Calculated properties

We ran PBEsol on Fe₄Co₃Ni (Cmmm) (-1.5% (001) biaxial strain) and found that its D(E) averaged from about 0.2 eV below to about 0.2 eV above EF is 1.022 states/eV per atom, its spin polarisation in the vicinity of the Fermi level is -71.35 % and its largest single-site spin moment (m_max) is 2.657 Bohr magnetons.

When Y2ScInN4 (R3m) (-0.5% biaxial strain in the (11-20) plane) is calculated with PET-OMat-S (machine-learned potential), the elastic strain energy is 0.767 meV atom⁻¹ and the average of the two in-plane principal stresses (tension taken as positive) is -1.781 GPa.

We ran rigid-ion Morse (force field) on GeSiO₄ (Cmmm) (+2% (001) biaxial strain) and found that its elastic strain energy is 9.561 meV atom⁻¹ and its average of the two in-plane principal stresses (tension taken as positive) is 8.111 GPa.

When PbGe₃Se₄ (Pm) ((001)-plane biaxial strain: +3%, cell clamped out of plane) is calculated with LDA, the mh* (harmonic average over directions) is 0.652 m0, the elastic strain energy is 12.86 meV atom⁻¹ and the average of the two in-plane principal stresses (tension taken as positive) is 2.737 GPa.

We ran PBE on hexagonal close-packed Ni (magnetic ordering: ferromagnetic) and found that its D(E) averaged from about 0.4 eV below to about 0.4 eV above EF is 1.638 states/eV per atom, its spin polarisation in the vicinity of the Fermi level is -71.09 % and its largest single-site spin moment (m_max) is 0.690 Bohr magnetons. As measured, Ni (Fm-3m) has an ordered moment of 0.62 μB (for Ni, neutron scattering).

We ran PBE on zinc-blende GaSb (F-43m) and found that its crystal density is 5.300 g/cm3, its mean nearest-neighbor separation is 2.691 Å, its lattice parameter along the a axis is 6.214 Å and its d_min(Ga–any atom) is 2.691 Å. Experimentally, it has a density of 5610 kg/m³ (zincblende, 298 K) and a = 6.096 Å (zincblende, 298 K).

When Tl₈C₄Te₂SeS (R3m) ((112̄0)-plane biaxial strain: +2%, cell clamped out of plane) is calculated with r2SCAN, the average of the two in-plane principal stresses (tension taken as positive) is 1.756 GPa.

We ran PBEsol on cubic perovskite PbSnO₃ (Pm3̄m) and found that its min. optical phonon freq. at Γ (imag. as negative) is -115.0 cm^-1.

When RuNbN₂ (P3m1) (under an applied pressure of 9 GPa) is calculated with PBEsol, the D(E) averaged from about 0.2 eV below to about 0.2 eV above EF is 0.377 states/eV per atom and the mean Fermi speed is 5.390 10⁵ m/s.

We ran LDA on Cr₃CuZn₄ (Im3̄m) and found that its D(E) averaged from about 0.4 eV below to about 0.4 eV above EF is 0.672 states/eV per atom and its largest single-site spin moment (m_max) is 2.844 Bohr magnetons.

We ran r2SCAN on Cu3Sn (P63/mmc) (-1.5% uniaxial strain along [1-100]) and found that its lattice parameter along the a axis is 5.487 Å, its crystal density is 9.159 g/cm3, its mean nearest-neighbor separation is 2.602 Å, its d_min(Sn–first shell) is 2.713 Å, its d_max from Sn to its first coordination shell is 2.795 Å and its mean ε_trans is 0.601 %. Experiment gives unstrained Cu3Sn (orthorhombic Cu3Ti type, Pmmn) a density of 8.9 g/cm³.

We ran PBE+U on Li2Mn3VO8 (Cmc21) and found that its lattice parameter along the a axis is 6.024 Å, its unit cell dimension b is 9.972 Å and its c lattice constant is 9.623 Å.

When BaFe₂P₂I₂ (Immm) (AFM, alternating (100) planes) is calculated with PBE (remark: doubtful: it includes the strain energy of another functional's geometry), the energy relative to the ferromagnetically initialized state is -56.23 meV per Fe atom.

When CdI2-type PtSe₂ (+2% (0001) biaxial strain) is calculated with LDA, the min. optical phonon freq. at Γ (imag. as negative) is 163.6 cm^-1.

When HgZn₄S₅ (R3m) (uniaxially strained by -1% along [11̄00]) is calculated with PBEsol, the c lattice constant is 47.76 Å, the crystal density is 5.093 g/cm3, the mean nearest-neighbor separation is 2.334 Å, the d_min(Zn–first shell) is 2.303 Å, the d_max from Zn to its first coordination shell is 2.342 Å and the mean ε_trans is 0.311 %.

We ran PW91 on tetragonal Ru₂Ge₃ (+1.5% (001) biaxial strain) (remark: doubtful: the gap is so narrow that the bands may be inverted) and found that its effective mass of electrons is 1.99 m0.